{"compound": "Ti2CoRuPt2Al2", "space_group": "C222, orthorhombic", "method": "TM", "net moment [μB per atom]": 0.17}
{"compound": "MnPtBr6", "space_group": "R-3, rhombohedral", "method": "r²SCAN", "remark": "not the ground state", "net moment [μB per atom]": 0.62}
{"compound": "L12 TaIr3", "space_group": "Pm-3m", "system": "at 8 GPa", "method": "HISS", "calculated band gap [eV]": 0.00}
{"compound": "MnFe2Co3", "space_group": "P4/mmm, tetragonal", "system": "+2.4% isotropic strain within the (110) plane", "method": "MACE-MPA-0 (machine-learned potential)", "energy relative to the unstrained cell [meV/atom]": 15.72, "mean in-plane stress, positive in tension [GPa]": 8.471}
{"compound": "NbNi3", "space_group": "Pm-3n", "method": "PBEsol", "energy of formation [eV per atom]": -0.25, "expt.": "NbNi3 (δ): formation enthalpy -130 kJ/mol"}
{"compound": "Hf4W", "space_group": "I4/m, tetragonal", "method": "PET-OMat-S (machine-learned potential)", "elastic constant C44 [GPa]": 35.00, "Poisson's ratio (Hill average)": 0.358, "longitudinal speed of sound in a polycrystal [km/s]": 3.132, "transverse speed of sound in a polycrystal [km/s]": 1.473, "elastic Debye temperature [K]": 178.6}
{"compound": "Ga4PAs2Sb", "space_group": "P-42m, tetragonal", "method": "r²SCAN", "mean electron mass [electron masses]": 0.06}
{"compound": "Zn2GeSiN4", "space_group": "Pm, monoclinic", "system": "lattice parameters set to Zn2SnSiN4 values", "method": "HSE12", "calculated band gap [eV]": 1.96}
{"compound": "Rb4H2O2BrCl", "space_group": "Pm, monoclinic", "method": "LDA", "energy of mixing from Rb2HOBr and Rb2HOCl in the P21/m structure [meV/atom]": 2.384}
{"compound": "zinc blende aluminum nitride", "system": "uniaxial strain ε = +1.5% along [111]", "method": "PBE0", "calculated smallest direct gap [eV]": 6.353, "expt.": "AlN (F-43m): smallest direct gap 5.93 eV (film, spectroscopic ellipsometry)"}
{"compound": "GeSnS3Te", "space_group": "P3m1, trigonal", "system": "-1.5% isotropic strain within the (0001) plane", "method": "LDA", "density of states within about 0.2 eV of the Fermi level [states/eV per atom]": 0.370, "mean in-plane stress, positive in tension [GPa]": -1.341}
{"compound": "GaAlB2Sb4", "space_group": "Cm, monoclinic", "method": "PET-MAD-S 1.6 (machine-learned potential)", "elastic Debye temperature [K]": 343.9}
{"compound": "Cs2CaCl2I2", "space_group": "I4/mmm", "method": "LDA", "remark": "doubtful: it includes the strain energy of another functional's geometry", "energy of formation [eV per atom]": -2.20}
{"compound": "TiV2CN2", "space_group": "Cm, monoclinic", "method": "PBEsol", "resistivity at 300 K [μΩ cm]": 66.5}
{"compound": "CaMgTl2BrCl5", "space_group": "P1, triclinic", "system": "under 2 GPa", "method": "HSE06", "calculated smallest direct gap [eV]": 4.541}
{"compound": "Cd2Be2S3Se", "space_group": "Amm2", "method": "PBEsol", "transverse speed of sound in a polycrystal [km/s]": 2.624, "elastic Debye temperature [K]": 324.2}